DFT results

2H-CuScO$_2$ in P6$_3$/mmc, -3% biaxial strain in (0001), no Poisson relaxation
functional: GW (G₀W₀@PBE)
theoretical direct band gap: 3.482 eV
experiment: unstrained CuScO2 (3-layer polytype, R-3m): optical gap = 3.88 eV (powder, UV-vis absorption spectra)

YTaO4 in I-4m2
functional: MACE-MPA-0+D3(BJ) (machine-learned potential)
remark: doubtful: the cell is unstable against strain in DFT
bulk elastic modulus: 162 GPa

CaPd2Cd in Fm-3m
functional: AM05
N(E) within ~0.2 eV of E$_F$: 0.444 states/eV per atom
average Fermi velocity: 6.926 10⁵ m/s

Mg$_5$S$_2$Se$_2$Te in I$\bar{4}$m2
functional: PET-OMAD-S+D3(BJ) (machine-learned potential)
frequency of the lowest Γ-point optical mode (negative values denote imaginary frequencies): 38.52 1/cm

L12 Ni$_3$Ge, at the lattice parameters of Ni$_3$Si
functional: DFT-PBE
average Fermi velocity: 1.637 10⁵ m/s
largest local magnetic moment (spin contribution): 0.000 μ_B

InGa3Al2N6 in Pm, +2% uniaxial strain along [010], other dimensions held
functional: DFT-r2SCAN
remark: doubtful
hole eff. mass (directional harmonic avg.): 0.585 mₑ

Li$_2$PbNP in P4/mmm
functional: DFT-PBE
mean atomic volume: 15.6 A^3/atom

Ga$_3$Al$_2$N$_2$Sb$_3$ in Imm2
functional: DFT-PBEsol
mean atomic volume: 20.1 A^3/atom

CoRuNi in P3m1
functional: MACE-MPA-0 (machine-learned potential)
bulk elastic modulus: 228 GPa

Ga$_4$AlAs$_5$ in Cm
functional: GLLB-SC
theoretical E$_{gap}$: 0.97 eV
experiment: Al0.2Ga0.8As (alloy, F-43m): band gap = 1.7 eV (film, host layers of quantum well solar cell)

chalcopyrite CdGeAs$_2$, biaxially strained by -0.75% in the (001) plane
functional: DFT (LDA)
remark: without LO-TO splitting
top zone-centre optical mode: 264 1/cm
experiment: unstrained CdGeAs2 (I-42d): highest zone-centre phonon = 273.7 cm⁻¹ (room-temperature micro-Raman)

Ba$_2$ZrTiO$_6$ in P4/mmm, initial structure: P4mm
functional: DFT-PBE
remark: doubtful: it includes the strain energy of another functional's geometry
formation enthalpy: -3.15 eV/atom

cubic perovskite PbMoO$_3$ in Pm$\bar{3}$m
functional: PET-OMat-S (machine-learned potential)
mean atomic volume: 13.7 A^3/atom

Hf$_2$P in P$\bar{6}$2m, biaxially strained by +1.5% in the (0001) plane
functional: DFT-PBEsol
mean atomic volume: 17.6 A^3/atom

TiMoS4 in P-6m2, +0.75% shear strain between [11-20] and [1-100]
functional: r2SCAN+D3(BJ)
mean nearest-neighbor separation: 2.410 angstrom
shortest Mo–neighbor distance in the first coordination shell: 2.414 angstrom
largest Mo–ligand distance in the first coordination shell: 2.420 angstrom

Mg$_6$N$_2$PSb in P4/mmm, uniaxial [110] strain of -3.6%, laterally clamped
functional: DFT-PBEsol
energy relative to the unstrained structure: 13.00 meV atom⁻¹
applied uniaxial stress (σ > 0 for tension): -7.803 GPa

Hf3ZrO8 in P-42m
functional: GW (G₀W₀@PBE)
theoretical E$_{gap}$: 6.06 eV

cubic perovskite CaTiO$_3$
functional: revPBE
mean atomic volume: 11.9 A^3/atom
experiment: CaTiO3 (Pnma): volume = 11.18 Å³/atom (diffraction)

Ga$_4$SeS$_3$ in Pm
functional: DFT-PBEsol
remark: doubtful
electron effective mass: 0.36 mₑ

WSe3 in P4/ncc, -1% biaxial strain in the (001) plane
functional: PET-MAD-S 1.6+D3(BJ) (machine-learned potential)
remark: doubtful: it relaxed to a cell whose proportions differ from the given one's by over 8%
mean atomic volume: 27.2 A^3/atom

Fe$_3$Ni$_5$ in Pmm2, biaxially strained by +0.5% in the (001) plane
functional: DFT-PBE
largest Ni–ligand distance in the first coordination shell: 2.577 angstrom
strain perpendicular to the (001) plane: -0.379 %

B2 RhIn
functional: SevenNet-0 (machine-learned potential)
bulk elastic modulus: 158 GPa

HfZr$_3$S$_8$ in C2/c
functional: DFT-PBEsol
mean atomic volume: 20.1 A^3/atom

Ba$_2$MnFeO$_6$ in P4/mmm
functional: DFT-PBEsol
N(E) within ~0.2 eV of E$_F$: 0.310 states/eV per atom
spin polarisation in the vicinity of the Fermi level: 54.01 %
largest local magnetic moment (spin contribution): 3.023 μ_B